We ran mBJ on MgBeSe2 (P3m1) and found that its electron band mass is 0.28 mₑ. We ran DFT (PBE) on SnHfO4 (Cmmm) and found that its electron band mass is 0.34 mₑ. We ran rev-vdW-DF2 on ordered InSe0.5S0.5 (R3m) and found that its electron band mass is 0.10 mₑ. We ran WC on NaTlO2 (R-3m) and found that its electron band mass is 0.23 mₑ. We ran GLLB-SC on c-boron nitride (-3% biaxial strain in the (110) plane) and found that its electron band mass is 0.39 mₑ. We ran optB88-vdW on rorisite (CaFCl) (P4/nmm) (-1.5% biaxial strain in the (001) plane) and found that its electron band mass is 0.80 mₑ. We ran r2SCAN meta-GGA on RbN3 (rubidium azide) (P4/mmm) (at 4 GPa) and found that its electron band mass is 0.61 mₑ. When cubic perovskite caesium cadmium fluoride (+2% biaxial strain in the (001) plane, other dimensions held) is calculated with r2SCAN meta-GGA, the electron band mass is 0.43 mₑ. We ran WC on rock-salt SrTe (Fm-3m) (+1.6% biaxial strain in the (001) plane, other dimensions held) (remark: doubtful) and found that its electron band mass is 0.35 mₑ. We ran DFT (PBE) on rock-salt calcium monosulfide (+2.4% uniaxial strain along [001], other dimensions held) (remark: doubtful) and found that its electron band mass is 0.43 mₑ. We ran LAK on MgZnSe2 (R3m) and found that its electron band mass is 0.18 mₑ. We ran GFN1-xTB (tight binding) on B2NP (P3m1) (-0.75% biaxial strain in the (0001) plane) and found that its electron band mass is 0.83 mₑ. We ran GLLB-SC on Cd3PbF8 (Pm-3m) and found that its electron band mass is 2.15 mₑ. When tetragonal barium dioxide (at 5 GPa) is calculated with PBE+D3(BJ), the electron band mass is 0.53 mₑ. When rock-salt CsF (Fm-3m) (at 1 GPa) is calculated with DFT (PBEsol), the electron band mass is 0.39 mₑ. When BaSe3 (barium triselenide) (P-421m) is calculated with SCAN, the electron band mass is 0.44 mₑ. We ran DFT (PBEsol) on SrF2 (strontium difluoride) (Fm-3m) (on the lattice of HgF2) and found that its electron band mass is 0.51 mₑ. When zinc-blende cadmium(II) selenide (F-43m) (+2.4% biaxial strain in the (111) plane, other dimensions held) is calculated with DFT (PBEsol), the electron band mass is 0.04 mₑ. In experiments on CdSe (F-43m), the electron mass is 0.119 m_e (film, doped, 10.5 nm, 4.2 K, cyclotron resonance). When B2AsSb (R3m) (+3% uniaxial strain along [0001]) is calculated with PBE+D3, the electron band mass is 0.31 mₑ. When calcite-type gallium orthoborate (R-3c) is calculated with DFT (PBE), the electron band mass is 0.53 mₑ. We ran PBEsol+SOC on YAlN2 (P3m1) (+3% biaxial strain in the (0001) plane) and found that its electron band mass is 0.23 mₑ. We ran GLLB-SC on 3R-silver indium oxide (+3.6% biaxial strain in the (0001) plane) and found that its electron band mass is 0.34 mₑ. We ran DFT-LDA on CdPbSe2 (P-4m2) and found that its electron band mass is 0.28 mₑ. When cristobalite-type boron orthophosphate (+1% biaxial strain in the (001) plane) is calculated with r2SCAN meta-GGA, the electron band mass is 0.56 mₑ. When YScN2 (P3m1) is calculated with DFT (PBE), the electron band mass is 0.71 mₑ. We ran DFT (PBE) on cubic perovskite cesium cadmium tribromide and found that its electron band mass is 0.14 mₑ. When Lu2VPO8 (I-4m2) is calculated with DFT-LDA, the electron band mass is 1.61 mₑ. When zinc-blende AlAs (F-43m) (+1% uniaxial strain along [001], other dimensions held) is calculated with r2SCAN meta-GGA, the electron band mass is 0.32 mₑ. As measured, unstrained AlAs (F-43m) has an electron mass of 0.35 m_e (density-of-states, approximate). When Ga2InN3 (I-4m2) is calculated with optB88-vdW, the electron band mass is 0.07 mₑ. We ran MS2 on ordered AlP0.25As0.25Sb0.5 (I-42m) and found that its electron band mass is 0.24 mₑ. When antifluorite dirubidium sulfide (Fm-3m) (+0.75% uniaxial strain along [001]) is calculated with r2SCAN meta-GGA, the electron band mass is 0.36 mₑ. We ran DFT-LDA on HgZn2S3 (P3m1) and found that its electron band mass is 0.09 mₑ.